Calculated properties

PBE gives EuSrSeTe (space group R3m) (-3% uniaxial strain along [0001]) an avg. transverse strain εT of 0.924 %.
r2SCAN gives NbPtTe₄ (space group P2/m) a DOS near EF (about ±0.2 eV) of 0.619 states/eV per atom.
PET-OMat-S (machine-learned potential) predicts that Ni5Ga3 (space group Cmmm) (+3% uniaxial strain along [100], other dimensions held) has a strain energy of 6.679 meV per atom and an applied uniaxial stress (σ > 0 for tension) of 5.868 GPa.
PET-OMat-S (machine-learned potential) predicts that Co₂Fe₅MnNi₂ (space group P4/mmm) has a lowest zone-centre optic mode frequency (negative when imaginary) of 85.78 cm^-1.
GFN1-xTB (tight binding) predicts that In4PAs2Sb (space group R3m) (-1.5% biaxial strain in the (0001) plane) has a volume of 28.7 A^3/atom.
PBE predicts that Cu2Al5 (space group P63/mmc) has a calculated Eg of 0.00 eV.
r2SCAN+SOC predicts that Au4PbGeP4 (space group Amm2) has a DOS(EF) of 0.298 states/eV per atom.
PET-OMat-S (machine-learned potential) predicts that AlCuSe₄Si (space group I4̄) (+1.5% biaxial strain in the (001) plane) has a strain energy of 1.971 meV per atom and an average in-plane stress (tensile positive) of 0.893 GPa.
PET-OMat-S (machine-learned potential) gives HfNbSi₂ (space group R3̄m) (remark: without LO-TO splitting) a highest optical phonon frequency at Γ of 365 cm^-1.
r2SCAN predicts that BrH₅K₂Sn₂ (space group P4/mmm) (at 1 GPa) has a volume of 20.5 A^3/atom.
PBE+D3(BJ) predicts that PtSe₄Zr (space group P3̄m1) has a volume of 22.2 A^3/atom.
LDA predicts that CHfNZr (space group P2₁/m) has a DOS near EF (about ±0.2 eV) of 0.257 states/eV per atom.
LDA gives CGe₃Si₃ (space group Cm) (+2% uniaxial strain along [001]) a DOS near EF (about ±0.4 eV) of 0.077 states/eV per atom.
In experiments on unstrained HfO2 (monoclinic, P21/c), the smallest direct gap is 5.61 eV (powder, 300 K, diffuse reflectance). r2SCAN gives monoclinic hafnia (-0.75% biaxial strain in the (001) plane) a calculated minimum vertical band gap of 4.641 eV.
In the lab, unstrained BN (phase not stated) shows a static permittivity of 7.1. PBEsol predicts that w-boron nitride (space group P6₃mc) (-1.5% uniaxial strain along [11-20]) has a static dielectric constant ε0 of 6.8.
PBEsol gives BaSrHfTiO6 (space group P4/nmm) a lowest zone-centre optic mode frequency (negative when imaginary) of -231.7 cm^-1.
PBE+D3(BJ) gives In2Ga2Se3Te (space group Cm) (+3% biaxial strain in the (100) plane) a longest center-to-vertex distance in the Se coordination polyhedron of 2.719 Å and a relative change in the (100) interplanar spacing of -2.298 %.
PBE+U gives K2MnV4O13 (space group I4mm) a cell parameter a of 7.842 Å and a c-axis lattice parameter of 10.78 Å.
WC gives Ba₂CaO₆Os (space group Fm3̄m) (+0.5% biaxial strain in the (111) plane) (remark: not the ground state) a DOS near EF (about ±0.2 eV) of 0.539 states/eV per atom, a spin polarization around the Fermi energy of 55.92 % and a maximum atom-resolved spin moment of 0.900 μ_B.
Experimentally, CsH (Fm-3m) has a volume of 32.40 Å³/atom (diffraction). PBEsol gives rock-salt CsH (space group Fm-3m) a volume of 30.7 A^3/atom.
LDA predicts that ScGa3C (space group Pm-3m) has a calculated Eg of 0.00 eV.
PBE gives Fe₂Ni₈PdPt (space group Pm) (-3% uniaxial strain along [001]) a DOS near EF (about ±0.4 eV) of 1.087 states/eV per atom, a spin polarization around the Fermi energy of -55.37 %, a maximum atom-resolved spin moment of 2.942 μ_B, a strain energy of 6.047 meV per atom and an applied uniaxial stress (σ > 0 for tension) of -5.095 GPa.
Measurements on NaNbO3 (Pbcm) find a volume of 11.88 Å³/atom (diffraction). PET-MAD-S 1.6 (machine-learned potential) gives NaNbO₃ (sodium niobium oxide) (space group R3m) a volume of 12.4 A^3/atom.
Experimentally, Ir (Fm-3m) has a volume of 14.15 Å³/atom (diffraction). r2SCAN gives hcp Ir (space group P63/mmc) a volume of 14.3 A^3/atom.